Calculated properties

Cs2Pt3S2Se2 (110) (space group Fmm2) (8.4 Å thick film) was studied in DFT-PBEsol, where its theoretical VBM–CBM gap equals 0.00 eV.
The (0001) surface of In3Sr (space group P63/mmc) (10.0 Å film) was studied in DFT-PBEsol, where its E_vac − EF equals 3.19 eV.
Within DFT-PBE, the (110) surface of SiGeC2 (space group P4/mmm) (4.2 Å film) (remark: doubtful) is found to have a density of states within about 0.2 eV of the Fermi energy of 0.527 states/eV per atom.
Experiment gives Au (fcc, Fm-3m) a mean surface energy of 1.4 J/m². Within PET-MAD-S 1.6 (machine-learned potential), hcp Au (0001) (space group P63/mmc) (12.2 Å thick film) is found to have a specific surface energy of 0.73 J m⁻².
PtPdGe2 (space group Pmn21) was studied in DFT-PBE, where its average volume per atom equals 16.7 A^3/atom.
The (11-20) surface of SrCaBr4 (space group R-3m) (5.2 Å film) was studied in PET-MAD-S 1.6 (machine-learned potential), where its specific surface energy equals 0.20 J m⁻².
Measurements on NiSi2 (Fm-3m) find a formation enthalpy of -0.299 eV/atom (298 K). Within DFT-PBE, NiSi2 (space group Fm-3m) is found to have an enthalpy of formation of -0.35 eV per atom.
Within vdW-DF-C09, Ti2Ga (10-10) (space group P63/mmc) (7.8 Å thick film) is found to have a density of states within about 0.2 eV of the Fermi energy of 1.568 states/eV per atom.
Pd2Ni3Ir3Si8 (space group Cm) was studied in MACE-MPA-0 (machine-learned potential), where its modulus of rigidity (Hill average) equals 76.35 GPa, its VRH-averaged elastic modulus E equals 199.4 GPa, its maximum zone-centre phonon frequency ω_max of the modelled cell equals 395.1 cm-1 and its ΔE_mix vs. Pm PdNi3Si4 and Pm PdIr3Si4 equals -5.17 meV/atom.
Within DFT (r2SCAN), the (11-20) surface of Cd2Zn3S4Se (space group R3m) (7.9 Å film) (remark: doubtful: it includes the strain energy of another functional's geometry) is found to have a specific surface energy of 0.42 J m⁻².
Se substituting for S in WMoS2Te2 (space group P-6m2) (1 in 8) was studied in rev-vdW-DF2, where its a equals 3.353 Å, its c equals 13.24 Å, its ⟨d⟩ from the doped site to its 3 NNs equals 2.575 Å and its volume change per atom equals 0.925 %.
An As dopant on a Se site in BiSeI (space group Pnma) (12.5% As doping) was studied in PBE+D3(BJ), where its a equals 8.666 Å, its b-axis lattice constant equals 4.199 Å, its c equals 10.46 Å, its ⟨d⟩ from the doped site to its 3 NNs equals 2.814 Å and its volume change per atom equals -0.467 %.
Measurements on Pb (fcc, Fm-3m) find a mean surface energy of 0.61 J/m² (value for 0 K). Within DFT (r2SCAN), hcp Pb (10-10) (space group P63/mmc) (12.0 Å thick film) (remark: doubtful) is found to have a specific surface energy of 0.30 J m⁻².
Within DFT-PBE, a (100) film of TiGeSb (about 7 Å thick, with Lu for the outermost Sb) is found to have a density of states within about 0.2 eV of the Fermi energy of 0.809 states/eV per atom, a spin polarization near the Fermi level of 16.05 % and a highest spin magnetic moment among all atomic sites of 0.411 μB.
RhCo (11-20) (space group R-3m) (6.6 Å thick film) was studied in AM05, where its E_vac − EF equals 4.11 eV.
An Al dopant on a Ge site in Cu2FeGeS4 (space group I-42m) (1 out of 4) was studied in DFT-PBE (remark: not the ground state), where its a equals 5.326 Å, its c equals 10.57 Å, its ⟨d⟩ from the doped site to its 4 NNs equals 2.283 Å and its volume change per atom equals -0.203 %.
A neutral N interstitial in Ti5SiN8 (space group I-4) (28-atom simulation cell, with respect to the elemental phases) was studied in DFT-PBE, where its formation energy equals 1.93 eV.
In the lab, PbSb2O6 (P-31m) shows a band gap of 3.54 eV (powder, UV-vis diffuse reflectance). rosiaite (PbSb2O6) was studied in DFT (LDA), where its theoretical VBM–CBM gap equals 1.87 eV.
Within DFT-PBEsol, TaWC (11-20) (space group P3m1) (6.1 Å thick film) is found to have a mean nearest-neighbour distance of 2.084 Å, an extent of the slab's atomic coordinates along the surface normal of 4.662 Å and a shortest nearest-neighbor distance of 2.034 Å.
A neutral O interstitial in ordered Mo0.5W0.5S2 (space group P-6m2) (cell size N_atoms = 24) was studied in r²SCAN+D3(BJ), where its maximum change in position of a host atom equals 0.750 Å.
Within hybrid DFT (HSE06), ordered Sc0.5In0.5N (110) (space group P4/mmm) (9.1 Å thick film) is found to have an ionisation energy of 4.27 eV.
A Hf dopant on a Ti site in rutile (TiO2) (1 out of 8) was studied in DFT-PBE (remark: doubtful), where its ΔE_sub equals -1.33 eV.
Within PBE+D3, ordered In0.5Al0.5P0.5Sb0.5 (11-20) (space group P3m1) (4.3 Å thick film) (remark: doubtful: it includes the strain energy of another functional's geometry) is found to have a specific surface energy of 0.45 J m⁻².
Within PET-OMat-S (machine-learned potential), the (11-20) surface of PdAgCuIn (space group P3m1) (7.6 Å film) is found to have a specific surface energy of 0.61 J m⁻².